Calculated properties

| Formula | Space group | System | Theory | Remark | Result | lab value |
|---|---|---|---|---|---|---|
| Na₃Zn₂SbO₆ | C2/m, No. 12 | - | r2SCAN | - | bulk modulus 113 GPa | - |
| Ta₄SeS | P4mm, No. 99 | - | Ziman's formula (on r²SCAN's electron-phonon coupling, with PBEsol's spin-orbit correction) | - | rise of the phonon-limited resistivity with temperature at 300 K in r2SCAN, with any correction for spin-orbit coupling 0.355 % per K | - |
| Y6N5F | C2/m | - | isotropic Eliashberg theory in r²SCAN | - | superconducting temperature by isotropic Eliashberg theory in r2SCAN 0.0 K | - |
| Pr₂NiTiO₆ | P2₁/c, No. 14 | - | r²SCAN+U | 4f moments left out | largest atomic moment 1.69 μB; magnetisation 0.00 T; lead of parallel spins over the best other order -5 meV per magnetic atom | - |
| CdBeS₂ | Pna2₁, No. 33 | - | HSE06 | - | theoretical least direct gap 3.60 eV; theoretical band gap with spin-orbit coupling 3.58 eV | - |
| Rh2O3(II)-type diindium trioxide | - | temperature: 300, grain: 20, mass of: In, mass: 69.7 | Boltzmann equation in r²SCAN, with In's mass set to 69.7 | - | mean lattice thermal conductivity in grains of 20 nm at 300 K by the Boltzmann equation in r2SCAN, with one element's mass changed 4.52 W/(m K) | - |
| Ge₅Te₄Se | I4/mmm, No. 139 | - | r²SCAN+rVV10 | - | density 6.24 g/cm³; energy above competing phases 70 meV/atom; cohesive energy 3.34 eV/atom | - |
| In₃AsP₂ | Imm2, No. 44 | - | HSE06 | - | theoretical least direct gap 1.04 eV | - |
| MgHgSn₂As₄(110) surface | I4̄, No. 82 | - | r²SCAN+rVV10 | - | surface energy 0.68 J/m² | - |
| orthorhombic nickel monogermanide(011) surface | - | no spin | r2SCAN | - | work function 4.74 eV | - |
| TiWB₃ | Cmcm, No. 63 | - | r2SCAN | - | energy of formation -0.82 eV per atom | - |
| Pd₆Ag₂P | Fm3̄m, No. 225 | - | r2SCAN | - | bulk modulus 149 GPa | - |
| SrCuScSe₃ | Cmcm, No. 63 | - | HSE06 | - | theoretical band gap 1.55 eV | - |
| Ba₂ZnS₃ | Cmc2₁, No. 36 | no spin | r2SCAN | - | volume 32.2 Å³ per atom | Ba2ZnS3 (Pnma): volume = 26.74 Å³/atom (diffraction) |
| KAgSe | P4/nmm, No. 129 | - | strained cells' stresses (r²SCAN+rVV10) | - | longitudinal modulus, as AMSET was given it 54 GPa | - |
| Pd₆Cu₇ | I4/mmm, No. 139 | - | r2SCAN | - | net moment 0.00 μB per atom | - |
| Mg₅ZnN₄ | Pmmn, No. 59 | - | HSE06 | - | lattice thermal conductivity along a at 300 K by the Boltzmann equation in HSE06 8.03 W/(m K); lattice thermal conductivity along b at 300 K by the Boltzmann equation in HSE06 5.35 W/(m K); lattice thermal conductivity along c at 300 K by the Boltzmann equation in HSE06 7.65 W/(m K); free path beyond which half of the heat is carried at 300 K by the Boltzmann equation in HSE06 34.4 nm; mean lattice thermal conductivity with one isotope of each element at 300 K by the Boltzmann equation in HSE06 7.14 W/(m K); share of the heat-carrying phonons' scattering that is by four-phonon collisions at 300 K by the Boltzmann equation in HSE06 7.3 % | - |
| InGa₂AlO₆ | C2/c, No. 15 | - | r2SCAN | - | lattice thermal conductivity in its best direction at 300 K by the Boltzmann equation in r2SCAN 16.79 W/(m K) | - |
| La₃PtSi₂ | Pnma, No. 62 | - | PBEsol with the coupling to phonons | - | Sommerfeld coefficient γ 13.71 mJ/(mol K²) | - |
| KCuZrSe₃ | Cmcm, No. 63 | - | an optimally tuned hybrid (PBE-based, with a spin-orbit correction) | - | theoretical excess of the least direct gap over the band gap, by the optimally tuned hybrid 0.00 eV | - |
| NiAs-type magnesium selenide | P6₃/mmc, No. 194 | temperature: 300, mass of: Se, mass: 127.6 | Boltzmann equation in r²SCAN+rVV10, with Se's mass set to 127.6 | - | share of the lattice thermal conductivity that is tunnelling between modes at 300 K by the Boltzmann equation in r2SCAN, with one element's mass changed 2.94 %; share of the heat-carrying phonons' scattering that is by four-phonon collisions at 300 K by the Boltzmann equation in r2SCAN, with one element's mass changed 6.8 %; free path beyond which half of the heat is carried at 300 K by the Boltzmann equation in r2SCAN, with one element's mass changed 19.0 nm; lattice thermal conductivity along a at 300 K by the Boltzmann equation in r2SCAN, with one element's mass changed 4.31 W/(m K); lattice thermal conductivity along b at 300 K by the Boltzmann equation in r2SCAN, with one element's mass changed 4.31 W/(m K); lattice thermal conductivity along c at 300 K by the Boltzmann equation in r2SCAN, with one element's mass changed 5.78 W/(m K) | - |
| Ge₃TeSe₂ | P3̄m1, No. 164 | - | r²SCAN+rVV10 | - | theoretical band gap 0.00 eV | - |
| half-Heusler TaRuSb | - | - | Boltzmann equation in r²SCAN | - | share of the lattice thermal conductivity that is tunnelling between modes at 300 K by the Boltzmann equation in r2SCAN 0.29 %; ratio of the best direction's lattice thermal conductivity to the worst's at 300 K by the Boltzmann equation in r2SCAN 1.00; lattice thermal conductivity in its worst direction at 300 K by the Boltzmann equation in r2SCAN 22.42 W/(m K); mean width of the phonons, as a share of their frequency, at 300 K by the Boltzmann equation in r2SCAN 0.49 %; mean lattice thermal conductivity in r2SCAN at 300 K 22.42 W/(m K) | - |
| Ba2ZnTeO6 | R-3m | - | HSEsol | - | volume 13.7 Å³ per atom | - |
| TaNiOs | P6₃/mmc, No. 194 | - | r2SCAN | - | shear modulus 137 GPa; Young's modulus 356 GPa | - |
| wittichenite BiCu₃S₃ | - | - | r2SCAN | - | density 6.12 g/cm³; energy above competing phases 12 meV/atom; cohesive energy 3.55 eV/atom | density = 6.19 g/cm³ (wittichenite, calculated from X-ray cell) |
| TiTaN | P4/nmm, No. 129 | spin-orbit: if heavy | Ziman's formula (on r²SCAN's electron-phonon coupling, with PBEsol's spin-orbit correction) | - | rise of the phonon-limited resistivity with temperature at 300 K 0.418 % per K | - |
| stannite Cu₂CdSiTe₄ | I4̄2m, No. 121 | - | r²SCAN's bands and phonons, by Fröhlich's formula | - | Fröhlich coupling α of the more strongly coupled carrier, with r2SCAN's phonons 0.2 | - |
| reidite (zirconium(IV) silicate) | I4₁/a, No. 88 | - | HSE06 | - | theoretical least direct gap 6.11 eV; theoretical band gap with spin-orbit coupling 6.00 eV | ZrSiO4 (body-centred tetragonal, I41/amd): band gap = 6.5 eV (approximate experimental value) |
| Ba₇B₄S₁₃ | C2/c, No. 15 | - | HSEsol | - | theoretical band gap 3.32 eV | - |
| RbMoSbO₆ | Ima2, No. 46 | - | Boltzmann equation in r²SCAN | - | share of the lattice thermal conductivity that is tunnelling between modes at 300 K by the Boltzmann equation in r2SCAN 21.06 %; ratio of the best direction's lattice thermal conductivity to the worst's at 300 K by the Boltzmann equation in r2SCAN 1.45; lattice thermal conductivity in its worst direction at 300 K by the Boltzmann equation in r2SCAN 1.63 W/(m K); mean width of the phonons, as a share of their frequency, at 300 K by the Boltzmann equation in r2SCAN 2.48 %; mean lattice thermal conductivity in r2SCAN at 300 K 1.99 W/(m K) | - |
| diboron trioxide-II | - | temperature: 300 | Boltzmann equation in r²SCAN | - | mean lattice thermal conductivity in r2SCAN at 300 K 109.7 W/(m K); lattice thermal conductivity in its worst direction at 300 K by the Boltzmann equation in r2SCAN 98.41 W/(m K); ratio of the best direction's lattice thermal conductivity to the worst's at 300 K by the Boltzmann equation in r2SCAN 1.19; mean width of the phonons, as a share of their frequency, at 300 K by the Boltzmann equation in r2SCAN 0.35 %; share of the lattice thermal conductivity that is tunnelling between modes at 300 K by the Boltzmann equation in r2SCAN 0.27 % | B2O3 (amorphous): thermal conductivity = 0.52 W/(m K) (298 K, hot-wire) |